Calculated properties

1. Sr4GeBr4 (P-43m, cubic): PBEsol lowest optical phonon at the zone centre (negative if imaginary) 39.47 cm⁻¹
2. Zn3STe2 (Cm, monoclinic), biaxially strained by -1.5% in the (010) plane: PBE lattice constant a 7.144 Å, lattice constant b 12.71 Å, lattice constant c 7.144 Å, density 5.246 g/cm³, mean distance to the nearest neighbour 2.469 Å, shortest distance from Te to its first shell of neighbours 2.571 Å
3. LaTiO2S (P4/mmm, tetragonal), at 12 GPa: r2SCAN calculated band gap 0.00 eV
4. cobaltous chloride, two-dimensional structure, uniaxial strain εxx = -0.75%, x ∥ shortest lattice vector: r2SCAN largest spin moment on one atom 2.628 μB, energy relative to the unstrained cell 0.343 meV/atom, uniaxial stress, positive in tension -0.307 N/m
5. GeBi2Sb2Te7 (P3m1): rVV10 (remark: doubtful: the gap is so narrow that the bands may be inverted) mean electron mass 0.11 electron masses
6. MgCd2ZnTe4 (P3m1, trigonal): LDA volume 31.0 Å³ per atom
7. NiCo2SiGe (P-6m2, hexagonal): r2SCAN density of states within about 0.2 eV of the Fermi level 0.854 states/eV per atom
8. TiTaNb5Ru7 (Amm2, orthorhombic): LDA density of states within about 0.4 eV of the Fermi level 0.863 states/eV per atom
9. RuCuAl4 (P4/nmm), +2% biaxial strain in the (001) plane: PET-OMat-S (machine-learned potential) lowest optical phonon at the zone centre (negative if imaginary) -45.48 cm⁻¹
10. Ta3AlC2 (P63/mmc, hexagonal), +2% [1-100] uniaxial strain: PET-MAD-S 1.6 (machine-learned potential) volume 13.2 Å³ per atom [lab value: unstrained Ta3AlC2 (P63/mmc): volume 13.18 Å³/atom (293 K, diffraction)]
11. CdZn4Se5 (I-4m2), -0.8% uniaxial strain along [110]: PBE lattice constant a 4.101 Å, lattice constant c 29.37 Å, density 5.168 g/cm³, mean distance to the nearest neighbour 2.506 Å, shortest distance from Cd to its first shell of neighbours 2.658 Å, longest distance from Cd to its first shell of neighbours 2.658 Å
12. Ga3AlSbPAs2 (Pm, monoclinic): PBEsol lattice constant a 5.707 Å, lattice constant b 4.049 Å, lattice constant c 8.104 Å, density 4.777 g/cm³, mean distance to the nearest neighbour 2.435 Å, β of the conventional cell 90.06 °